DFT results

TiPtSi (Pnma), without spin polarization; r2SCAN; cell volume per atom 14.8 Å³/atom
Mn$_2$FeIrSi (P2$_1$); r2SCAN; cell volume per atom 13.6 Å³/atom
La$_7$Pt$_4$As$_6$ (R$\bar{3}$m); r2SCAN; cell volume per atom 26.0 Å³/atom
LaSm$_2$Nb$_3$O$_{12}$ (I4$_1$/amd); r2SCAN; cell volume per atom 15.7 Å³/atom
Pr$_2$Mg$_7$Bi$_6$ (P3m1); r2SCAN; cell volume per atom 29.9 Å³/atom
RbSc(CO$_3$)$_2$ (R$\bar{3}$m); r2SCAN+rVV10; cell volume per atom 13.0 Å³/atom
arsenic trifluoride (R3c); r2SCAN+D4; cell volume per atom 16.9 Å³/atom
Rb$_2$LiSb (Fm$\bar{3}$m), without spin polarization; r2SCAN+rVV10; cell volume per atom 39.1 Å³/atom
La$_2$TiVO$_6$ (C2/m); r2SCAN+U; cell volume per atom 12.4 Å³/atom
KAuC$_2$ (P4/mmm); r2SCAN; cell volume per atom 23.5 Å³/atom
GdRuBe$_4$ (P$\bar{6}$m2); r2SCAN; cell volume per atom 13.1 Å³/atom
HoOsGa$_3$ (Pm$\bar{3}$m); r2SCAN; cell volume per atom 17.2 Å³/atom
rubidium telluride (R$\bar{3}$); r2SCAN+rVV10; cell volume per atom 59.7 Å³/atom
ZrWN$_3$ (Cmcm); r2SCAN; cell volume per atom 10.7 Å³/atom
Gd3Au4Ge4 (Immm); r2SCAN; cell volume per atom 20.4 Å³/atom
Cs2GeF6 (Fm-3m); r2SCAN; cell volume per atom 20.1 Å³/atom; vs measured: volume = 20.18 Å³/atom (diffraction)
Cu3Zn2V2O10 (P-3m1); r2SCAN; cell volume per atom 17.4 Å³/atom
WMn$_2$B$_2$ (Pmc2$_1$); r2SCAN; cell volume per atom 9.9 Å³/atom
CuFeF$_6$ (P2/c); PBE; cell volume per atom 13.5 Å³/atom
CuVF8 (Cmmm); r2SCAN+U; cell volume per atom 12.0 Å³/atom
CsCaAs (P4/nmm); r2SCAN; cell volume per atom 37.1 Å³/atom
FeRhO$_3$ (R3c); r2SCAN+U; cell volume per atom 10.4 Å³/atom
CaRe$_3$B$_4$ (P6$_3$/m); r2SCAN; cell volume per atom 11.1 Å³/atom
Cs2AgF6 (Cmc21); r2SCAN; cell volume per atom 19.7 Å³/atom